a-InGaZnO4 (cooling rate 3 K/ps), O atom (neighbours Ga at 1.84 Å (which has 4 O), Ga at 1.86 Å (4 O), In at 2.19 Å (5 O)), pristine, quenched model 2 by r2SCAN ΔSCF (remark: not checked against measurements; a learned potential made the glass) -> O 1s chemical shift in binding energy, referenced to the average of all O sites in the defect-free film 0.39 eV
Co adatom on suspended graphene containing a divacancy (DV) by r2SCAN+rVV10 (remark: this method missed its lab check) -> E_ads at the most favorable site, referenced to the isolated atom, positive for binding 6.09 eV, saddle-point energy for passing through, measured from the free-atom limit -6.05 eV, adsorption energy at the most stable site relative to bulk Co, negative if more stable than the bulk -1.19 eV, transition-state energy for passing through the sheet, relative to bulk Co -1.16 eV, relative energy of the deepest site (zero: adatom on pristine sheet) -5.26 eV, saddle-point energy for permeation through the sheet, relative to an adatom on the pristine sheet -5.23 eV
titanium disilicide (space group Fddd), freestanding (001) thin film (t = 2.98 nm), [100] transport at 300 K, thickness of 14 atomic layers, lattice parameters ordered a < b < c by PBEsol on rescaled r2SCAN geometries (remark: not checked against measurements) -> ballistic conductance per unit width at E − EF = -0.2 eV 24.8 G₀/nm, ballistic conductance per unit width at E − EF = -0.1 eV 23.0 G₀/nm, ballistic conductance per unit width at E − EF = +0.1 eV 20.7 G₀/nm, ballistic conductance per unit width at E − EF = +0.2 eV 21.4 G₀/nm
Re_Mo in free-standing monolayer MoSi2N4 by HSE06 (remark: a carrier spreads over the cell; such sites, shapes and spins missed their lab check) -> total spin magnetization for charge state 0 1 Bohr magnetons, Re–N bond length to the nearest neighbor (q = 0) 2.05 Å, q_Bader(Re), charge state 0 1.72 e
Cu(111) with one Cu atom 4.1 Å below the surface replaced by Sb by rev-vdW-DF2 -> height of Sb relative to the top atomic plane of the clean surface -4.09 Å, displacement Δr of Sb from its nominal lattice site 0.06 Å, shortest Sb–Cu distance 2.62 Å, q_Bader(Sb) 0.17 e, maximum atomic displacement d_max in the host 0.16 Å
bond-breaking step MoO2I2* → MoO2I* + I* on carbon-precovered molybdenum (110), 8.9 C nm⁻², periodic surface cell of 1.12 square nanometres by optB88-vdW//rev-vdW-DF2 (remark: the same calculation in rev-vdW-DF2 missed its lab check on clean surfaces' barriers; the layer has a lower arrangement that the search missed; the surface itself rearranges; the layer rearranges into a higher form than its reference, and a lower one may exist; may include a further rebuilding of the surface; the top lies below the separated reactants or products) -> apparent activation barrier, referenced to the gas-phase reactant -6.59 eV
Si(111) with a monolayer of H (one on each outermost Si atom), etch step (*Si)SiF3 + HF(g) + H2O(g) → *SiH + H2O(g) + SiF4(g) (HF breaking the last Si-Si back bond, with H2O as the proton's relay), lateral cell size: 1.15 nm² by transition-state theory on RPBE//r2SCAN+rVV10 (remark: r2SCAN+rVV10 missed its lab check on barriers; a lower path may exist) -> log10 of the elementary-step rate constant in s⁻¹ from the adsorbed state at T = 25 °C -19.7
anatase (titanium dioxide), interstitial F by HSE06 (remark: a lower state may be missing; the carriers may be the host's own; a charge may not be stable; the guest may have taken a host atom's site; this method missed its lab check) -> most positive stable charge state 3 e
isolated system of one neutral boron atom and one neutral calcium atom, ΔE = E_pair − ΣE_atom, lowest electronic state identified by scalar-relativistic LDA (remark: not checked against measurements) -> V(r = 0.8 Å) 66.11 eV, V(r = 0.9 Å) 39.68 eV, V(r = 1 Å) 24.11 eV, V(r = 1.1 Å) 15.05 eV, V(r = 1.2 Å) 9.740 eV, V(r = 1.3 Å) 6.487 eV
reaction Ir(MeCp)(cod)* → Ir(cyclo[CCH2CH2CHCHCH2CH2CH])(MeCp)* + H* on Ir(111) precovered with 5.6 NH per nm², 1.61 nm² cell, cod: 1,5-cyclooctadiene by harmonic transition-state theory on rev-vdW-DF2 (remark: this method missed its lab check on clean surfaces' barriers; the layer has a lower arrangement that the search missed; the search may have missed a lower arrangement of the layer; may be too fast, as any rise to the separated fragments isn't counted) -> log10 of the forward rate constant in s⁻¹ at 200 °C 2.5, log10 of the forward rate constant in s⁻¹ at 300 °C 4.4, log10 of the forward rate constant in s⁻¹ at 400 °C 5.7
reaction NH* + O* → OH* + N* on Mo/Si-terminated tetragonal MoSi2(110) by RPBE//rev-vdW-DF2 -> Ea relative to separately adsorbed reactants 1.27 eV
gas-phase reaction ZnCl(NHiPr) → ZnCl(NH2) + propene by ωB97M(2)//PBE0-D3(BJ) (remark: not checked against measurements) -> 298 K reaction enthalpy 68.0 kJ mol⁻¹
a-SiO2 (4.1 OH/nm²), reaction SiMe3(NHSiMe3) → hmds* + H* (by N-H scission, opening one of the surface's Si-O bonds; SiMe3(NHSiMe3) = hexamethyldisilazane), 1.45 nm² periodic slab model by r2SCAN+rVV10 (remark: one patch of a glass that a learned potential made; the slab has a lower form) -> d(H–O) of the new bond in the product 0.99 Å, d(N–Si) of the new bond in the product 1.71 Å
amorphous Si3N4 with 4.3 NH2 and 4.3 NH per nm², reaction [C5H7O2]* + MoCl5 → Cl* + [C5H7O2]MoCl4 at a full inhibitor layer of acetylacetone (enol) (bound by Hacac + NH2* → C5H7O2* + NH3; 3.4 per nm²), 1.16 nm² cell, gas at 10 Pa by transition-state theory on r2SCAN+rVV10 (remark: not checked against measurements; a higher saddle may lie on the way; from a constrained structure, not a true saddle; its edge-sharing tetrahedra may be unusually reactive; one patch of a glass that a learned potential made; the slab has a lower form; with estimated vibrations) -> Ea(from adsorbed state, 400 °C) in the Arrhenius rate law 4.12 eV, log10 of the pre-exponential factor for the reaction from the adsorbed state in s⁻¹ at 400 °C 13.2, base-10 logarithm of the unimolecular rate constant from the adsorbed state in s⁻¹ at 400 °C -17.7, log10 kr (reverse reaction, kr in s⁻¹) at 400 °C -7.9, log10 of the reactive sticking coefficient at 400 °C -25.9
gas-phase reaction BCl2(NEtMe) → BCl(NEtMe) + Cl by a collision-limit estimate on ωB97M-V//PBE0-D3(BJ) (remark: not checked against measurements) -> log10(k∞,max/s⁻¹) at 200 °C -39.1, log10(k∞,max/s⁻¹) at 300 °C -29.2, log10(k∞,max/s⁻¹) at 400 °C -22.3
gallium zinc oxide (amorphous, 5 Ga per 1 Zn), O atom (bonded to 2 Ga and 2 Zn; 2.83 Å from the defect) at an O vacancy holding one H (charge +1; as H on metal; the missing O was bonded to 3 Ga; nearest metals Ga at 2.0 Å, Ga at 2.4 Å, Ga at 2.5 Å, Ga at 3.1 Å and Zn at 3.5 Å) by r2SCAN (remark: not checked against measurements; a learned potential made the glass; without the cell's charged background, about 0.2 eV higher per unit of positive charge; with the core hole its sign may differ) -> initial-state oxygen 1s core-electron binding energy minus its mean value in the film without defects 0.32 eV, initial-state oxygen 1s core-electron binding energy minus that of the same atom without the defect -0.15 eV
SiH3I adsorbed on the Si-terminated HfSi(210) surface (b < c < a) by rev-vdW-DF2 (remark: some starts fell apart, so it may be short-lived) -> minimum bond length from adsorbed-species silicon to surface hafnium 2.67 Å, nearest-neighbor distance from adsorbate Si to surface Si 2.68 Å, minimum bond length from adsorbed-species hydrogen to surface hafnium 1.97 Å, minimum bond length from adsorbed-species iodine to surface hafnium 3.01 Å, largest Si-H bond length inside the adsorbate 1.64 Å, d_Si–I of the adsorbed species 2.83 Å
N_O in amorphous In-Ga-Zn-O (In:Ga:Zn = 1:2:1), O site, d(Ga–O) = 1.88, 1.93, 1.98 Å in the defect-free cell by r2SCAN (remark: a learned potential made the glass; not checked against measurements, and a related check on crystals missed; a single hole may be bound too weakly; one site in one model; includes a lasting rearrangement of the glass) -> (0/-1) acceptor level below the conduction band 0.91 eV, (0/-1) acceptor level above the valence band 0.58 eV
zinc-blende SiGe (space group F-43m), Ni migration by the interstitial mechanism, an ordered alloy, path: the lowest for long-range travel, charge 0 by HSE06 (remark: not checked against measurements) -> ΔP_min, lowest principal value of the transition-state elastic dipole tensor less the orientational average of the ground-state one (P > 0 for expansion) -3.0 eV, intermediate principal value of the saddle-point elastic dipole tensor relative to the orientation-averaged ground state (positive = expansive) -1.2 eV, largest eigenvalue of ΔPij = Pij(saddle) − ⟨Pij(ground state)⟩ averaged over orientations (positive for lattice expansion) -0.4 eV
a-InGaZnO (In:Ga:Zn = 2:3:1), O atom (bonded to 2 Ga and 1 Zn at 1.84 to 1.94 Å), pristine, quenched model 1 by HSE06 on r2SCAN geometries (remark: such values missed their lab check; a learned potential made the glass) -> C_Q(¹⁷O) 4.95 MHz
NiAl (space group Pm-3m), (430) surface, unreconstructed, vicinal to (110), second lowest-energy edge termination in PBEsol at midway chemical potentials, whose least coordinated atom is Ni with 8 neighbours, with 0.5 fewer Al atoms per period than the crystal and its terraces would have by PBEsol (remark: not checked against measurements) -> work function Φ 4.7 eV; vs measured: NiAl (CsCl structure (B2), Pm-3m): work function = 4.81 eV ((110) face, photoemission low-energy cutoff)
W(100) with one W atom 4.6 Å below the surface replaced by N, structural relaxation displaces nitrogen from the site by r2SCAN+rVV10 on rescaled rev-vdW-DF2 geometries (remark: the same calculation in rev-vdW-DF2 missed its lab check on pure metals) -> substitutional impurity formation energy (μ_N set by gaseous NH3 minus 3/2 H2, μ_W by bulk solid W) 3.29 eV
dissociation of adsorbed HCHO into adsorbed CH2 and O on Ru(0001) at an EtCp precoverage of 1.9 nm⁻², periodic surface cell of 1.59 square nanometres by harmonic transition-state theory on rev-vdW-DF2 (remark: this method missed its lab check on clean surfaces' barriers) -> log10 of the forward rate constant in s⁻¹ at 200 °C 4.1, log10 of the forward rate constant in s⁻¹ at 300 °C 5.7, log10 of the forward rate constant in s⁻¹ at 400 °C 6.9, log10 of the backward rate constant in site⁻¹ s⁻¹ at 300 °C and unit coverages -4.2
a-Al2O3 (7.2 OH/nm²), reaction O-H* + MoCl5 → O-MoCl4* + HCl at a full inhibitor layer of CF3C2H4SH (bound by CF3C2H4SH + OH* → C3H4SF3* + H2O; 2.7 per nm²), less one molecule per cell,, 1.11 nm² periodic slab model by HSE06-D3(BJ)//r2SCAN+rVV10 (remark: not checked against measurements; an unconfirmed saddle; its electronic state is in doubt; one patch of a glass that a learned potential made; the slab has a lower form) -> transition-state energy relative to the separated reactants -0.44 eV, Ea from the adsorbed state 1.59 eV, ΔETS, inhibited minus uninhibited surface, each at its best site 1.00 eV
Mo3Ir (space group Pm-3n) by r2SCAN (remark: not checked against measurements; the phonons aren't converged; the lattice has imaginary phonons at 295 K in one or more functionals) -> product of bulk resistivity and electron mean free path, ρ₀λ, for constant mean free path 8.97 ×10⁻¹⁶ Ω m²
reaction CH2N(a) → HCN(a) + H(a) on RhSi(011) in the MnP structure with Si termination (axes b < a < c) by RPBE//rev-vdW-DF2 -> forward activation barrier from the adsorbed reactant 1.13 eV
gallium arsenide (space group F-43m), glide on (111) with slip vector 1/2[1-10], shuffle-set slip, 2×10²⁰ valence-band holes per cubic centimeter by HSE06 on r2SCAN geometries (remark: not checked against measurements; the cell has little or no gap) -> unstable stacking fault energy γ_usf with in-plane relaxation also allowed 1247 mJ/m²
gas-phase reaction Hf(OMe)4 + H2S → Hf(OMe)3(SH) + MeOH by ωB97M(2)//PBE0-D3(BJ) (remark: not checked against measurements; the saddle lies below the separated products; the barrier from the reactants' complex may be much higher) -> ΔH‡ (298 K), one step, relative to separated reactants 12.8 kJ mol⁻¹
F⁻-promoted hydrolytic cleavage of the Si–N bond of SiF3-NHSiH3 (a cluster representing silicon nitride) in water, 3 additional explicit water molecules, 1 M etchant, associative mechanism by ωB97M-V/C-PCM//B3LYP-D4 (remark: this method missed its lab check; another path, with a much lower barrier, may be taken instead; ωB97M-V's Si-N barriers are far below those from measured etch rates) -> Gibbs free energy of activation ΔG‡ at 25 °C for the greatest climb from the reactants or any previously reached minimum 73.0 kJ mol⁻¹, decadic logarithm of the Eyring–Polanyi rate per bond in s⁻¹ at 25 °C with etchant at 1 mol dm⁻³ 0.0
an isolated pair of neutral Cr and Ag atoms, lowest electronic state found, the interaction energy over the bare nuclei's repulsion by scalar-relativistic r2SCAN (remark: not checked against measurements) -> screening function χ at an internuclear separation of 2 Å 5.69e-05, screening function χ at an internuclear separation of 2.2 Å -0.000100, screening function χ at an internuclear separation of 2.4 Å -0.000175
aminated monoclinic HfO2(001), with 3.8 bridging NH2 and 3.8 bridging OH per nm², O atom (bonded to C, and to 2 Hf of the surface) of intact adsorbed acetic acid, coverage 0.95 per nm² by r2SCAN+rVV10 (remark: the surface is metastable, as it has a lower form; at best metastable, as a reacted form is lower; a bond of the surface opens) -> oxygen–carbon bond length 1.38 Å, shortest O–Hf bond length to the surface 2.13 Å, d_max(O–Hf) to the surface 2.14 Å, height h above the top non-H atom of the adsorbate-free slab -0.2 Å
a-InGaZnO (In:Ga:Zn = 4:2:3), In atom (bonded to 5 O; 3.46 Å from the defect) at an O vacancy holding one H (charge +1; as H on metal; the missing O was bonded to 1 In, 1 Ga and 1 Zn; nearest metals Ga at 1.9 Å, Zn at 2.3 Å, In at 2.6 Å, Zn at 3.0 Å and In at 3.5 Å) by HSE06 on r2SCAN geometries (remark: such values missed their lab check, which had only other elements; a learned potential made the glass) -> quadrupole coupling constant C_Q of ¹¹⁵In -159 MHz